Calculations on Hf2Se6V (No. 12) with rev-vdW-DF2 yield a volume per atom of 23.9 A^3/atom.
With optB88-vdW, we obtain for Ca2In (No. 62) (+1% (001) biaxial strain) a volume per atom of 31.9 A^3/atom. Experiment gives unstrained Ca2In (Pnma) a volume of 32.53 Å³/atom (diffraction).
With HSE, we obtain for Bi2Ca2SeSr2 (No. 139) (1 GPa) a volume per atom of 35.0 A^3/atom.
Calculations on Fe5NiPt4 (No. 47) (+1.2% (001) biaxial strain) with MACE-MPA-0 (machine-learned potential) yield a volume per atom of 13.8 A^3/atom.
Calculations on Al3Au4La (No. 123) with HISS yield a volume per atom of 20.0 A^3/atom.
Calculations on CoHf4Ir2 (No. 166) with r²SCAN yield a volume per atom of 18.7 A^3/atom.
With r²SCAN, we obtain for Lu3NbO7 (No. 63) a volume per atom of 12.5 A^3/atom.
Calculations on HfSi2Zr (No. 123) (uniaxial strain ε = +2% along [100]) with SevenNet-l3i5 (machine-learned potential) yield a volume per atom of 19.6 A^3/atom.
With r²SCAN, we obtain for Hg3Mg2Si4Sr2Zn (No. 1) (Cm-type order, 39% pairs of dissimilar atoms) a volume per atom of 22.1 A^3/atom.
With GGA-PBEsol, we obtain for AsSbSc (No. 129) a volume per atom of 21.8 A^3/atom.
With r²SCAN, we obtain for Ag2S4SnZn (No. 111) (P-42m-type order, 33% pairs of dissimilar atoms) a volume per atom of 23.5 A^3/atom.
Calculations on Ag2BiIn4SbSe4 (No. 21) with GGA-PBEsol yield a volume per atom of 30.2 A^3/atom.
Calculations on Pt4S10Sn (No. 12) (3 GPa) with rev-vdW-DF2 yield a volume per atom of 18.0 A^3/atom.
With r²SCAN, we obtain for β-Nb2C (P-31m) (-2% uniaxial strain along [11-20]) a volume per atom of 13.9 A^3/atom.
Calculations on Cd4Cs2KRbSb4 (No. 12) with r²SCAN yield a volume per atom of 38.4 A^3/atom.
With MACE-MPA-0 (machine-learned potential), we obtain for CMo3NRu (No. 44) (uniaxial strain ε = -1% along [100]) a volume per atom of 12.0 A^3/atom.